Calculated properties

We ran PET-OMat-S (machine-learned potential) on VBGe2 in R3m (remark: without LO-TO splitting) and found that its top optical phonon is 503 cm-1.
When antifluorite Li2Te in Fm-3m is calculated with GGA-PBE (remark: without LO-TO splitting), the top optical phonon is 294 cm-1.
When ordered Ge0.5Si0.5O2 in Cmmm (+2.4% uniaxial strain along [100]) is calculated with GGA-PBE (remark: without LO-TO splitting), the top optical phonon is 830 cm-1.
We ran GGA-PBEsol on ordered Mg0.5Cd0.25Zn0.25Te in P3m1 (remark: without LO-TO splitting) and found that its top optical phonon is 275 cm-1.
We ran PET-OMat-S (machine-learned potential) on ordered Zr0.5Ti0.5Si0.5Ge0.5 in Pmmm (remark: without LO-TO splitting) and found that its top optical phonon is 361 cm-1.
We ran GGA-PBE on ordered Hg0.5Zn0.5Te in R3m (+3.6% biaxial strain in the (11-20) plane, other dimensions held) (remark: without LO-TO splitting) and found that its top optical phonon is 143 cm-1.
We ran SevenNet-0 (machine-learned potential) on lanthanum copper indium oxide (LaCu2InO4) in C2/m (+1% biaxial strain in the (001) plane) (remark: without LO-TO splitting) and found that its top optical phonon is 638 cm-1.
We ran r²SCAN on cubic CsPbBr3 in Pm-3m (-3% uniaxial strain along [110]) (remark: without LO-TO splitting) and found that its top optical phonon is 100 cm-1.
We ran MACE-MPA-0 (machine-learned potential) on TiCoNi2Al2 intermetallic in Amm2 (remark: without LO-TO splitting) and found that its top optical phonon is 349 cm-1.
We ran bond-order (force field) on wurtzite ZnTe in P63mc (remark: without LO-TO splitting) and found that its top optical phonon is 242 cm-1. In the lab, ZnTe (zinc blende, F-43m) shows a highest zone-centre phonon of 177 cm⁻¹ (single crystal, 300 K, off-resonance Raman).
We ran GGA-PBEsol on HfZrO4 in I-4m2 (remark: without LO-TO splitting) and found that its top optical phonon is 639 cm-1.
We ran SevenNet-l3i5 (machine-learned potential) on barium lead fluoride (BaPbF4) in R-3m (remark: without LO-TO splitting) and found that its top optical phonon is 287 cm-1.
When Sn2Si3 in R-3m is calculated with GGA-PBEsol (remark: without LO-TO splitting), the top optical phonon is 448 cm-1.
When lanthanum hafnium tantalum oxide (LaHfTaO6) in P312 is calculated with PET-OMat-S (machine-learned potential) (remark: without LO-TO splitting), the top optical phonon is 714 cm-1.
When ordered Ta0.5Nb0.5Bi in C2 is calculated with PET-OMat-S+D3(BJ) (machine-learned potential) (remark: without LO-TO splitting), the top optical phonon is 221 cm-1.
When ordered CaZr0.5Ti0.5O3 in Amm2 is calculated with SevenNet-l3i5+D3(BJ) (machine-learned potential) (remark: without LO-TO splitting), the top optical phonon is 790 cm-1.